First-principles data

## Au3La4O4Cl in Amm2, no. 38
DFT (r2SCAN) results
field gradient Vzz (Cl): -0.40 ×10²¹ V/m²
field gradient's asymmetry (Cl): 0.19
quadrupole coupling size (Cl): 0.799 MHz
highest NQR line (Cl): 0.402 MHz

## Ca3RhAg in Fmmm
DFT (r2SCAN) results
mean Bader charge (Ca): 1.24 e
mean Bader charge (Rh): -2.16 e
mean Bader charge (Ag): -1.57 e

## SrBe3O4 in P-62c
DFT (r2SCAN) results
mean Bader basin volume (Sr): 16.8 Å³
mean Bader basin volume (Be): 1.4 Å³
mean Bader basin volume (O): 15.0 Å³

## Bi8Au3Ni in R-3, no. 148
r2SCAN+rVV10 results
states at Fermi level with spin-orbit coupling: 0.54 per eV per atom

## VRb2Cl3F in Immm, no. 71
r2SCAN+U+rVV10 shifted to the HSE06 gap results
refractive index at long wavelengths: 1.64
electronic permittivity: 2.71
refractive index at 589 nm: 1.66
birefringence at long wavelengths: 0.057
birefringence at 589 nm: 0.062
Abbe number: 51

## delafossite AlAuO2 in R-3m, no. 166
r2SCAN shifted to the HSE06 gap results
refractive index at long wavelengths: 2.65
electronic permittivity: 7.05
refractive index at 589 nm: 2.99
birefringence at long wavelengths: 0.521
birefringence at 589 nm: 0.869
onset of direct absorption at 1 per μm: 2.71 eV

## NiCoTh2 in P2_1/m, no. 11
DFT (r2SCAN) results
electrons per atom (filled shells, Ni 3d): 8.8
band centre from the Fermi level (filled shells, Ni 3d): -2.37 eV

## PuNa3Sb2Te6 in C2/m, no. 12
r2SCAN+rVV10 results
volume: 32 Å³ per atom

## AgGdRaTe3 in Cmcm, no. 63
r2SCAN+rVV10 results
calculated band gap: 1.1 eV

## Zn16AgLa2 in R3m, no. 160
DFT (r2SCAN) results
shear modulus: 50.2 GPa
Young's modulus: 126 GPa
Poisson ratio: 0.26
density: 7.60 g/cm³
hydrostatic bulk modulus: 87.5 GPa
universal anisotropy index: 0.06

## CuPdScSi2 in I-4m2, no. 119
DFT (r2SCAN) results
quadrupole coupling size (Pd): 15.2 MHz
highest NQR line (Pd): 4.57 MHz
field gradient Vzz (Cu): 0.82 ×10²¹ V/m²
field gradient's asymmetry (Cu): 0.00
quadrupole coupling size (Cu): 4.36 MHz
highest NQR line (Cu): 2.18 MHz

## ZnIn2Te2Se2 in C2
r2SCAN+rVV10 results
calculated least direct gap with spin-orbit coupling: 0.97 eV

## Sn3Sr14P12 in R3, no. 146
r2SCAN+rVV10 results
gap slope with pressure: 6.3 meV/GPa
calculated gap slope with log volume: -0.29 eV
calculated least direct gap slope with log volume: -0.11 eV
hydrostatic bulk modulus: 45.9 GPa

## Sc6NiIn2 in P-62m
DFT (r2SCAN) results
colour CIELAB (L*): 73
colour CIELAB (a*): 2
colour CIELAB (b*): 3
colour CIELAB (C*): 3

## MnCu2GeSe4 in Pmn2_1, no. 31
hybrid DFT (HSE06) results
calculated band gap: 1.3 eV
measured: band gap 1.48 eV

## Al3Au3Sr in Pmmn, no. 59
DFT (r2SCAN) results
electrons per atom (filled shells, Au 5d): 9.6
band centre from the Fermi level (filled shells, Au 5d): -5.40 eV
electrons per atom (filled shells, Al 3p): 2.4
band centre from the Fermi level (filled shells, Al 3p): -3.55 eV